Calculated properties

According to RPBE, AlN in Fm-3m has a calculated E_g (direct) of 5.353 eV. In the lab, AlN (F-43m) shows a smallest direct gap of 5.93 eV (film, spectroscopic ellipsometry).
At the MACE-MPA-0 (machine-learned potential) level, TaLiTeO₆ in Imma shows an E_form of -2.0 eV per atom.
According to DFT-PBEsol, Mn₆O in P3̄1m (uniaxial strain ∥ [0001]: +0.5%) has a volume per atom of 10 A^3/atom.
At the optB88-vdW level, Mg₅S₂Se₂Te in I4̄m2 shows an elastic stiffness c13 of 39.64 GPa, an elastic stiffness c33 of 50.59 GPa, an elastic stiffness c44 of 21.64 GPa, a Poisson's ratio (Hill) of 0.347, a longitudinal sound velocity v_l (polycrystalline) of 4.763 km/s and a speed of sound (shear waves, polycrystal) of 2.306 km/s.
According to DFT-r2SCAN, B1 magnesium selenide has a volume per atom of 20 A^3/atom.
According to DFT-HSE06, a 2D sheet of VZrHfSe₆ (isotropic in-plane strain of +2%) (remark: doubtful: this k-mesh is coarse for a metal) has a work function φ of 5.7 eV.
At the DFT-PBEsol level, Ti₃HfSi₃Ge in Pm shows an average distance from the Hf site to its 7 nearest neighbors of 2.705 Å.
According to PET-OMat-S (machine-learned potential), HfTiO4 in C2/m has a min. optical phonon freq. at Γ (imag. as negative) of -127.9 cm^-1.
According to HSE06@PBE, NaAlH4 in I-4m2 has a calculated band gap of 3.2 eV.
According to DFT-PBE, Cu₃Rh₃FeMg₇ in P6₃/mmc has a net spin moment of 0.2 μ_B/atom.
According to MACE-MPA-0 (machine-learned potential), ordered WSe₀.₅Te₁.₅ in P6̄m2 (P3m1 configuration, 0% heteroatomic pairs) (remark: doubtful: it includes the strain energy of another functional's geometry) has an E_form of -0.2 eV per atom.
At the DFT-r2SCAN level, MgBi2SnO6 in Cm shows a calculated band gap of 3.1 eV.